Calculations on Pb2CdSSe2 (space group Imm2) with r²SCAN (remark: without LO-TO splitting) yield a highest Γ-point phonon frequency of 190 cm^-1.

With PBEsol, we obtain for LuZrN2 (space group #166) (remark: without LO-TO splitting) a highest Γ-point phonon frequency of 566 cm^-1.

Calculations on TiAl3-type NbGa3 (+1.6% strain along [001], no Poisson relaxation) with HSEsol (remark: without LO-TO splitting) yield a highest Γ-point phonon frequency of 257 cm^-1.

With HSE06, we obtain for K2HfTaO6 (space group Fm-3m) (remark: without LO-TO splitting) a highest Γ-point phonon frequency of 879 cm^-1.

With HSE06, we obtain for Ta5Mo (space group Cmmm) (remark: without LO-TO splitting) a highest Γ-point phonon frequency of 207 cm^-1.

With PBEsol+D3(BJ), we obtain for NaH2I (space group P21/m) (remark: without LO-TO splitting) a highest Γ-point phonon frequency of 3970 cm^-1.

With PBEsol, we obtain for HfRhNiCu (space group #47) ((001) plane strained biaxially by +1.6%, remaining dimensions unchanged) (remark: without LO-TO splitting) a highest Γ-point phonon frequency of 229 cm^-1.

With r²SCAN, we obtain for PbHgSSe (space group #156) (remark: without LO-TO splitting) a highest Γ-point phonon frequency of 278 cm^-1.

Calculations on InAlSb2 (space group #160) with PBEsol (remark: without LO-TO splitting) yield a highest Γ-point phonon frequency of 313 cm^-1.

With HSE06+D3, we obtain for α-As2Te3 ((001) plane strained biaxially by +2%, remaining dimensions unchanged) (remark: without LO-TO splitting) a highest Γ-point phonon frequency of 213 cm^-1. Experimentally, unstrained As2Te3 (alpha, monoclinic, C2/m) has a highest zone-centre phonon of 200 cm⁻¹ (powder, 300 K, Raman spectroscopy).

With PBEsol, we obtain for BaSb2O6 (space group #55) (remark: without LO-TO splitting) a highest Γ-point phonon frequency of 727 cm^-1.

With HISS, we obtain for NbW3 (space group P4/mmm) (remark: without LO-TO splitting) a highest Γ-point phonon frequency of 276 cm^-1.

Calculations on Sc4Se3SCl4 (space group #42) ((001) plane strained biaxially by +2%, remaining dimensions unchanged) with SevenNet-l3i5+D3(BJ) (machine-learned potential) (remark: without LO-TO splitting) yield a highest Γ-point phonon frequency of 306 cm^-1.

Calculations on monoclinic NiP2 with PBEsol (remark: without LO-TO splitting) yield a highest Γ-point phonon frequency of 461 cm^-1.

Calculations on TlHHfF6 (space group P1) with PBEsol (remark: without LO-TO splitting) yield a highest Γ-point phonon frequency of 1571 cm^-1.

Calculations on Ru2RhAl3 (space group #123) with HSE06 (remark: without LO-TO splitting) yield a highest Γ-point phonon frequency of 366 cm^-1.

Calculations on CaHg2 (space group Imma) with HSE06 (remark: doubtful; without LO-TO splitting) yield a highest Γ-point phonon frequency of 197 cm^-1.

With r²SCAN, we obtain for fluorite CaF2 (+2% strain along [110], no Poisson relaxation) (remark: without LO-TO splitting) a highest Γ-point phonon frequency of 324 cm^-1. When unstrained CaF2 (fluorite, Fm-3m) is measured, the highest zone-centre phonon is 320 cm⁻¹ (Raman spectroscopy).

With PBEsol, we obtain for CsNdO2 (space group #166) (remark: doubtful: the run may have ended in a false, metastable or unconverged electronic or spin state; without LO-TO splitting) a highest Γ-point phonon frequency of 418 cm^-1.

With PET-OMAD-S (machine-learned potential), we obtain for Be5Zr (space group P6/mmm) (remark: without LO-TO splitting) a highest Γ-point phonon frequency of 695 cm^-1.

Calculations on Cu2CdSiSTe2Se (space group #8) (shear strain of +1.2% between the [100] and [010] directions) with HSE06 (remark: without LO-TO splitting) yield a highest Γ-point phonon frequency of 455 cm^-1.

With r²SCAN, we obtain for Ta3Cr (space group #123) (-1% (100) biaxial strain) (remark: without LO-TO splitting) a highest Γ-point phonon frequency of 262 cm^-1.

With MACE-MPA-0 (machine-learned potential), we obtain for Sc6CuAuIn4 (space group #139) (+1.5% (001) biaxial strain) (remark: without LO-TO splitting) a highest Γ-point phonon frequency of 193 cm^-1.

With PBEsol, we obtain for InGaPSb (space group P3m1) (-3% biaxial strain in the (0001) plane) (remark: without LO-TO splitting) a highest Γ-point phonon frequency of 306 cm^-1.

With PBEsol, we obtain for LaScO3 (space group P-6m2) (remark: without LO-TO splitting) a highest Γ-point phonon frequency of 648 cm^-1.

With HSE06, we obtain for delta-Al3Ni2 (space group P-3m1) (-3% uniaxial strain along [11-20]) (remark: without LO-TO splitting) a highest Γ-point phonon frequency of 393 cm^-1.

With rigid-ion Morse (force field), we obtain for LiScSn2O6 (space group #146) (remark: without LO-TO splitting) a highest Γ-point phonon frequency of 793 cm^-1.

Calculations on A15 Ti3Au with r²SCAN (remark: without LO-TO splitting) yield a highest Γ-point phonon frequency of 318 cm^-1.

With MACE-MPA-0 (machine-learned potential), we obtain for AgNiSn (space group P4/nmm) (remark: without LO-TO splitting) a highest Γ-point phonon frequency of 174 cm^-1.

With r²SCAN, we obtain for AuBiOS (space group #67) (remark: without LO-TO splitting) a highest Γ-point phonon frequency of 430 cm^-1.

Calculations on Mg2Cd3S5 (space group #160) (pressurized to 1 GPa) with r²SCAN (remark: without LO-TO splitting) yield a highest Γ-point phonon frequency of 400 cm^-1.

With PBEsol, we obtain for Mg2NbPd3 (space group #123) (remark: without LO-TO splitting) a highest Γ-point phonon frequency of 292 cm^-1.